Computed values

SrSeS [Cc] by LDA → bulk modulus 48 GPa
WGeSi [I4mm] by PET-OMat-S (machine-learned potential) → bulk modulus 188 GPa
MgCoO2 (magnesium cobalt oxide) [P3m1] by rigid-ion Morse (force field) (remark: not the ground state) → bulk modulus 117 GPa
BiSb3Se3Te3 [R3m] by MACE-MPA-0+D3(BJ) (machine-learned potential) → bulk modulus 34 GPa
Bi2Te3 (bismuth telluride) [R-3m] by SevenNet-l3i5+D3(BJ) (machine-learned potential) → bulk modulus 36 GPa; vs expt.: bulk modulus 37.4 GPa (at room temperature)
InAlO3 (indium aluminum oxide) [C2/m] by MACE-MPA-0 (machine-learned potential) → bulk modulus 141 GPa
Mo [Im-3m] by LDA → bulk modulus 302 GPa; vs expt.: bulk modulus 266 GPa (isothermal, piston-cylinder compression)
WSO6 [P4/mmm] by PET-OMAD-S (machine-learned potential) → bulk modulus 180 GPa